First-principles data

| compound | space group | case | experiment | method | remark | result |
|---|---|---|---|---|---|---|
| ordered Al0.5Ga0.5As | No. 8 | Hg substituting for Ga (site 3 of 3), 1 out of 9 | - | HSE06 | doubtful | net spin moment of the cell 1 μB |
| Ba5Si3 | No. 130 | - | formation enthalpy = -339 kJ/mol (give or take 0.054, by Knudsen effusion) | PBE | - | formation energy -0.33 eV per atom |
| ordered In0.5Ga0.5Se0.25S0.25Te0.5 | - | two-dimensional (2D) nanosheet | - | HSE06@PBE | - | calculated band gap 2.17 eV |
| HfS3 | No. 11 | vanadium substituting for Hf, +1.5% (001) epitaxial strain, dopant fraction 1/8 | - | PBE+D3(BJ) | - | lattice constant a 5.121 Å; lattice constant b 3.626 Å; lattice constant c 8.757 Å; mean distance from the doped site to its 8 nearest neighbours 2.514 Å; change in volume per atom -0.548 % |
| YGaAl2N4 | No. 111 | Zn substituting for Al, 1 out of 8 | - | PBEsol | doubtful: the moment doesn't fit the electron count, so bands are partly filled on this k-mesh | calculated widest gap near the Fermi level 1.618 eV; calculated gap between filled and empty levels 0.000 eV |
| ordered ThSe0.5S2.5 | No. 6 | - | - | r2SCAN+D3(BJ) | - | hole mass (harmonic mean over directions) 1.198 m_e |
| ordered Sn0.5Ge0.5O2 | No. 109 | - | - | MACE-MPA-0 (machine-learned potential) | - | volume 11.2 Å³ per atom |
| Ga2PSb | Pmn21 | - | - | PBE | - | volume 25.1 Å³ per atom |
| C54 TiSi2 | Fddd | - | volume = 14.14 Å³/atom (diffraction) | PBE | - | volume 14.2 Å³ per atom |
| (110) Y2PtZn surface | No. 123 | slab thickness = 10.1 Å | - | PBE | - | surface energy 1.04 J/m² |
| RuVO4 | No. 65 | - | - | optB88-vdW | - | density of states within about 0.2 eV of the Fermi level 0.565 states/eV per atom |
| bcc Fe | Im-3m | (110) surface, 8.0 Å film | - | PBE | doubtful | spin polarisation near the Fermi level -19.59 % |
| YSc2N3 | P4/mmm | neutral Y vacancy, 48-atom cell, from the pure elements | - | LDA | - | formation energy 9.43 eV |
| GaAlO3 | R3c | (11-20) surface, 9.8 Å film | - | PBE | doubtful: it includes the strain energy of another functional's geometry | surface energy 1.57 J/m² |
| ordered ScAuSn0.75Ge0.25 | No. 215 | - | - | HSE06 | doubtful: it includes the strain energy of another functional's geometry | energy of mixing from ScAuSn and ScAuGe in the F-43m structure 10.83 meV/atom |
| ZrSiC2 | No. 186 | - | - | PBEsol | - | formation energy 0.02 eV per atom |
| CuSnO2 | No. 99 | two-dimensional (2D) nanosheet, 2-layer | - | rev-vdW-DF2 | - | mean distance to the nearest neighbour 2.020 Å; height between the outermost atoms 6.056 Å; mean spacing of the layers 4.496 Å |
| (11-20) Be2BiI surface | No. 156 | slab thickness = 10.3 Å | - | PBE | doubtful: the cells may differ in a second way, such as a distortion that only some of them made, so their differences needn't come from the stated change | electron affinity 3.41 eV |
| Fe2CoNi | No. 47 | Ru substituting for Co, 25% Ru substitution | - | PBE | - | density of states within about 0.4 eV of the Fermi level 1.236 states/eV per atom; spin polarisation near the Fermi level -0.65 %; net spin moment of the cell 22.8 μB; largest spin moment on one atom 2.200 μB |
| (110) Li3Cl2I surface | No. 139 | slab thickness = 11.0 Å | - | PBEsol | - | ionization energy 6.30 eV |
| ilmenite-type LiTaO3 | - | neutral Ta interstitial, 40-atom supercell, elemental reference states | - | PBEsol | - | formation energy 3.48 eV |
| ordered Ge0.5Si0.5O2 | No. 20 | - | - | RPBE | - | calculated widest gap near the Fermi level 4.590 eV; calculated gap between filled and empty levels 4.590 eV |
| Al3As2P | No. 36 | - | - | RPBE | doubtful: it includes the strain energy of another functional's geometry | energy of mixing from AlP and AlAs in the P63mc structure 3.072 meV/atom |
| Ru2PtNi | P4mm | (110) surface, 5.7 Å film | - | WC | doubtful: it includes the strain energy of another functional's geometry | surface energy 2.86 J/m² |